Computed values

[DFT (r2SCAN)] Ba2MnTcO6 in P63mc: largest site-resolved magnetic moment = 2.32 μ_B, volume magnetization μ_0M = 0.00 T
[DFT-PBE] FeVMoO7 in P-1: mean atomic volume = 14.8 Å³ per atom; vs measured: volume 14.30 Å³/atom (153 K, diffraction)
[DFT (r2SCAN)] CsGaSnTe4 in I222: formation enthalpy = -0.60 eV/atom
[DFT (r2SCAN)] HgTaO3 in P-31m: crystal density = 7.79 g cm⁻³, formation energy ΔE_cp relative to the most competing phases = 30 meV atom⁻¹, E_coh per atom = 5.62 eV/atom
[r2SCAN+rVV10] Y2Mn3Cu in P63/mmc: magnetic moment = 0.57 μB per atom
[r2SCANh] NaZnN in Cmme: theoretical minimum direct energy gap = 2.18 eV, crystal density = 3.79 g cm⁻³
[r2SCAN+U] Ba2CoPtO6 in C2/m: largest site-resolved magnetic moment = 0.92 μ_B, volume magnetization μ_0M = 0.00 T, energy gain of the FM state over the most stable alternative spin configuration = -4.1 meV per magnetic atom
[r2SCAN+rVV10] Nb2AsTe2 in R-3m: formation enthalpy = -0.54 eV/atom
[DFT-PBE] Sc3Sn in Pm-3m: crystal density = 4.56 g cm⁻³, formation energy ΔE_cp relative to the most competing phases = 23 meV atom⁻¹, E_coh per atom = 4.32 eV/atom, electronic density of states at the Fermi level N(E_F) = 1.01 per eV per atom
[r2SCAN+rVV10] Sc(OH)2Br in Pna21: theoretical E_gap = 4.68 eV
[DFT-PBE] Nd2MgGe2 in P4/mbm: formation enthalpy = -0.76 eV/atom
[DFT (r2SCAN)] Li12O5(O2) in Pmmm: mean atomic volume = 8.3 Å³ per atom
[DFT (r2SCAN)] Li5Mn2AgP4 in I-4: mean atomic volume = 16.3 Å³ per atom
[DFT (r2SCAN)] Zr2CoP in P21/m, no spin: mean atomic volume = 16.6 Å³ per atom
[r2SCAN+D4] POF3 (phosphorus oxyfluoride) in R3m: formation enthalpy = -2.63 eV/atom
[r2SCAN+rVV10] Ba3Sn2O5(OH)4 in C2/m: bulk modulus K = 92 GPa
[r2SCAN+rVV10] RbMnFeS3 in C2/c: mean atomic volume = 23.9 Å³ per atom
[DFT (r2SCAN)] HfRuTe in F-43m: bulk modulus K = 157 GPa
[DFT-PBE] Na3H(OH)2 in Cccm: bulk modulus K = 22 GPa
[DFT (r2SCAN)] CrVF5 in C2/c: crystal density = 3.61 g cm⁻³, formation energy ΔE_cp relative to the most competing phases = 47 meV atom⁻¹, E_coh per atom = 4.82 eV/atom
[DFT (r2SCAN)] ZrAuZn in P63/mmc: mean atomic volume = 17.5 Å³ per atom
[r2SCAN+rVV10] La2MgBi2I2 in R-3m: magnetic moment = 0.00 μB per atom
[DFT (r2SCAN)] NbP2O7 in P-1 (remark: the magnetic order is undecided): magnetic moment = 0.10 μB per atom
[hybrid DFT (HSE06)] Sr2FeNbO6 in Fm-3m: theoretical minimum direct energy gap = 3.55 eV
[r2SCAN+rVV10] Na2CdSe2 in Cmc21: mean atomic volume = 24.6 Å³ per atom
[DFT (r2SCAN)] SrGaOsO5 in C2/c: largest site-resolved magnetic moment = 1.17 μ_B, volume magnetization μ_0M = 0.00 T, energy gain of the FM state over the most stable alternative spin configuration = -223 meV per magnetic atom
[DFT-PBE] Gd2Bi in P63/mmc: formation enthalpy = -0.57 eV/atom
[DFT (r2SCAN)] Y2NiSi3 in P6/mmm: formation enthalpy = -0.90 eV/atom
[DFT (r2SCAN)] Sr2MnBi2 in P-6m2: mean atomic volume = 34.8 Å³ per atom
[hybrid DFT (HSE06)] CsTl2GaF6 in F-43m: mean atomic volume = 19.4 Å³ per atom
[r2SCAN+U] LiNiCoF5 in C2/c: largest site-resolved magnetic moment = 2.62 μ_B, volume magnetization μ_0M = 0.00 T, energy gain of the FM state over the most stable alternative spin configuration = -4 meV per magnetic atom
[hybrid DFT (HSE06)] AgBiCd2Se4 in P3m1: theoretical minimum direct energy gap = 1.38 eV